First-principles data

monoclinic Cu2 Hf1 Te3 [C2/m]
functional: HSE06
unit-cell parameter a: 20.38 Å
lattice parameter b: 4.088 Å
c: 7.297 Å
volumetric mass density: 7.591 g/cm3
nearest-neighbor distance averaged over all atoms: 2.624 Å
angle between the a and c axes of the conventional cell: 97.66 deg
observed: a = 20.188, b = 4.054, c = 7.216 Å (crystal structure determination, on the paper's own axes)